DFT results

| Crystal | Symmetry | System | lab value | Method | Remark | Formation enthalpy [eV/atom] |
|---|---|---|---|---|---|---|
| Mo₃Ta₃C₂N | P3 | - | - | r2SCAN | - | -0.53 |
| GaPb₂SbO₆ | P4/mmm | - | - | PBEsol | - | -1.46 |
| CuTe | P6₃/mmc | - | CuTe (Pmmn): formation enthalpy -6 kcal/mol (298 K) | r2SCAN+D3(BJ) | - | 0.01 |
| CoAgFe₂ | Cmmm | - | - | PBE | doubtful: it includes the strain energy of another functional's geometry | 0.25 |
| TiWCN | R3m | - | - | PBEsol | - | -0.82 |
| CrB-type PtTh | - | - | - | r2SCAN | - | -1.32 |
| AuCu3-type Pd₃Mg | - | - | - | PBEsol | - | -0.46 |
| MoWO₅ | C2/m | C2/m order with 86% unlike pairs | - | PBEsol | - | -2.08 |
| OsC2 | Pmmn | - | - | SCAN | doubtful: it includes the strain energy of another functional's geometry | 1.01 |
| monoclinic TaBiBa₂O₆ | - | - | - | PBEsol | - | -2.62 |
| ordered Ga₀.₅Al₀.₅P | Pmn2₁ | - | - | r2SCAN | - | -0.63 |
| NbHfO₄ | P4̄m2 | - | - | PBE | doubtful: it includes the strain energy of another functional's geometry | -2.83 |
| MnBr₂ | C2/m | - | MnBr2 (P-3m1): formation enthalpy -91 kcal/mol (298 K) | LDA | doubtful: it includes the strain energy of another functional's geometry | -0.79 |
| VTa₂HfSi₄ | Pmm2 | - | - | PBE | - | -0.30 |
| Cd₂Ni₈TbTm | R3m | - | - | PBE | - | -0.36 |
| ZrHf₃Se₅Te₃ | Pm | - | - | PBE | doubtful: it includes the strain energy of another functional's geometry | -1.19 |
| SnGe2O6 | C2 | P1 order with 33% unlike pairs | - | PBE | - | -1.50 |
| Ge2Bi2Te | - | sheet | - | PBEsol | - | 0.33 |
| Co₆AlTa | P6̄m2 | - | - | MACE-MPA-0 (machine-learned potential) | - | -0.18 |
| β-MoSi2 | P6222 | - | MoSi2 (I4/mmm): formation enthalpy -137.1 kJ/mol (298 K, combustion calorimetry) | PET-MAD-S 1.6 (machine-learned potential) | - | -0.43 |
| Al₃Pt₂ | P3̄m1 | - | formation enthalpy -475 kJ/mol (quoted from the de Boer and Pretorius compilations) | vdW-DF-cx | doubtful: it includes the strain energy of another functional's geometry | -0.95 |
| InGe₂SbS₅ | - | two-dimensional structure | - | r2SCAN | - | -0.34 |
| TlNbC2 | P63mc | - | - | PBE | - | 0.80 |
| ordered NbAs₀.₂₅P₀.₇₅ | Cc | Cc order with 38% unlike pairs | - | LDA | doubtful: it includes the strain energy of another functional's geometry | -1.02 |